DFT results

## trigonal VSeTe (P$\bar{3}$m1, No. 164)
PBE results
calculated bandgap energy: 0.00 eV

## ZnLa2TiO6 (R-3)
PBEsol results
atomic volume: 12.1 Å³ per atom
expt.: ZnLa2TiO6 (P21/c): volume = 12.33 Å³/atom (diffraction)

## Hg2SSe (P3m1), +0.5% uniaxial strain along [0001]
rev-vdW-DF2 results
atomic volume: 28.7 Å³ per atom

## monoclinic Mo4SSeTe6 (Pm)
PBE results
calculated smallest direct gap: 0.671 eV

## rhombohedral Hf$_5$CN$_4$ (R$\bar{3}$m, No. 166), -1.2% biaxial strain in the (0001) plane
WC results
DOS near E$_F$ (about ±0.2 eV): 0.288 states/eV per atom

## trigonal Al$_3$Pt$_2$ (P$\bar{3}$m1, No. 164), -1.6% biaxial strain in the (0001) plane
PBE results
DOS near E$_F$ (about ±0.2 eV): 0.168 states/eV per atom

## monoclinic Nb$_3$Ti$_5$ (Pm, No. 6)
r²SCAN results
remark: doubtful: it includes the strain energy of another functional's geometry
formation enthalpy: 0.12 eV per atom

## monoclinic Pd$_3$CoSi$_4$ (Pm, No. 6), -2.4% biaxial strain in the (001) plane
PBEsol results
electronic density of states at the Fermi level N(E$_F$): 0.285 states/eV per atom
strain energy: 13.35 meV/atom
average in-plane normal stress (+ tensile, − compressive): -6.600 GPa

## orthorhombic Al$_2$GaAsSb$_2$ (Imm2, No. 44), at 6 GPa
LDA results
softest optical mode frequency at q = 0 (negative if unstable): 54.10 1/cm

## tetragonal Pt$_3$Co$_3$Fe$_2$ (P$\bar{4}$m2, No. 115), +1.6% biaxial strain in the (001) plane
PBE results
net magnetization: 1.54 μB per atom

## InAlAsSb (P3m1), on the lattice of InAlPSb
PET-MAD-S 1.6 (machine-learned potential) results
polycrystalline shear modulus in the Voigt-Reuss-Hill approximation: 25.82 GPa
Young's modulus (Voigt–Reuss–Hill average): 68.50 GPa
second-order elastic constant C$_{11}$: 103.5 GPa
second-order elastic constant C$_{12}$: 53.01 GPa
second-order elastic constant C$_{13}$: 38.25 GPa
second-order elastic constant C$_{33}$: 127.4 GPa

## tetragonal GeBiGaS$_4$ (I$\bar{4}$m2, No. 119), at 0.5 GPa
vdW-DF-cx results
remark: doubtful
DOS near E$_F$ (about ±0.2 eV): 0.104 states/eV per atom

## Na2MgSn (P63/mmc), +3% biaxial strain in the (0001) plane
PBEsol results
out-of-plane strain normal to (0001): -0.771 %

## monoclinic ordered MgS$_{0.5}$Se$_{0.5}$ (Cm, No. 8)
PBEsol results
density ρ: 2.732 g/cm³
average nearest-neighbor distance: 2.480 Å
lattice parameter a: 15.00 Å
b: 4.124 Å
cell parameter along the c axis: 7.134 Å
conventional unit-cell parameter β: 118.4 deg

## triclinic NbTiHf$_2$O$_8$ (P1, No. 1)
r²SCAN results
net magnetization: 0.08 μB per atom

## hexagonal lanthanum oxide
PBE results
softest optical mode frequency at q = 0 (negative if unstable): 97.68 1/cm
ε$_∞$ (isotropic average): 4.757
directionally averaged long-wavelength refractive index: 2.181
birefringence (n$_e$ − n$_o$): -0.028
expt.: electronic permittivity = 4 (refractive index squared), refractive index = 1.89 (at 2000 nm)

## ZnSc2O4 (Fd-3m)
LDA results
density ρ: 4.546 g/cm³
average nearest-neighbor distance: 2.018 Å
lattice parameter a: 8.621 Å
average distance from the Sc site to its 6 nearest neighbors: 2.086 Å

## trigonal CuP$_2$BiSe$_6$ (P$\bar{3}$1c, No. 163), +1.5% uniaxial strain along [11-20]
PBE+D3(BJ) results
lattice parameter a: 6.510 Å
cell parameter along the c axis: 12.88 Å
density ρ: 5.615 g/cm³
average nearest-neighbor distance: 2.328 Å
shortest P–neighbor distance in the first coordination shell: 2.214 Å
longest P bond length in the first coordination shell: 2.266 Å
expt.: unstrained CuP2BiSe6 (P-31c): a = 6.541, c = 13.263 Å (293 K, diffraction)

## orthorhombic titanium orthosilicate (TiSiO$_4$) (Cmmm, No. 65)
RPBE+U results
calculated smallest direct gap: 1.620 eV

## orthorhombic sodium lanthanum titanate (NaLaTi$_2$O$_6$) (Amm2, No. 38)
PBEsol results
lattice parameter a: 7.792 Å
b: 5.446 Å
cell parameter along the c axis: 5.446 Å
density ρ: 5.082 g/cm³
average nearest-neighbor distance: 2.074 Å

## monoclinic AlInCu$_2$O$_4$ (C2/m, No. 12), +1.5% shear strain between [001] and [010]
PBEsol results
average nearest-neighbor distance: 1.885 Å
shortest Cu–neighbor distance in the first coordination shell: 1.837 Å
longest Cu bond length in the first coordination shell: 1.844 Å

## trigonal Ni$_2$Ir$_3$Ag (P3m1, No. 156)
r²SCAN results
atomic volume: 13.7 Å³ per atom

## monoclinic scandium oxide (Sc$_2$O$_3$) (C2/m, No. 12), on the lattice of In2O3
PBEsol results
remark: doubtful
hole eff. mass (directional harmonic avg.): 1.967 m_0

## cubic perovskite strontium chromite
PBEsol results
net magnetization: 0.00 μB per atom

## monoclinic ordered Hf$_{0.5}$Ti$_{0.5}$O$_2$ (Pc, No. 7)
PBEsol results
remark: doubtful
average electron effective mass: 2.87 m_0

## orthorhombic ZrHfY$_4$O$_{10}$ (Amm2, No. 38), +2.25% biaxial strain in the (100) plane
PBE results
atomic volume: 16.2 Å³ per atom

## monoclinic GeSiAs$_2$Cl$_2$ (C2, No. 5)
PBE+D3(BJ) results
remark: doubtful
hole eff. mass (directional harmonic avg.): 0.761 m_0

## tetragonal AlRuLa$_2$O$_6$ (P4/mmm, No. 123), at 1.5 GPa
PBE results
remark: doubtful
maximum atom-resolved spin moment: 0.492 μB

## monoclinic Si$_8$CGe$_7$ (C2, No. 5), +0.75% biaxial strain in the (001) plane
GFN1-xTB (tight binding) results
hole eff. mass (directional harmonic avg.): 0.279 m_0
strain energy: 1.114 meV/atom
average in-plane normal stress (+ tensile, − compressive): 1.113 GPa

## GaB3N2P2 (R3m)
vdW-DF-C09 results
average electron effective mass: 0.49 m_0

## cubic Pb$_2$LiO$_6$I (Fm$\bar{3}$m, No. 225), -1.5% biaxial strain in the (111) plane
PBE results
strain energy: 3.684 meV/atom
average in-plane normal stress (+ tensile, − compressive): -2.835 GPa

## tetragonal Ge$_2$SiN$_4$ (I$\bar{4}$2d, No. 122), +2% biaxial strain in the (001) plane, other dimensions held
LDA results
remark: doubtful
hole eff. mass (directional harmonic avg.): 1.483 m_0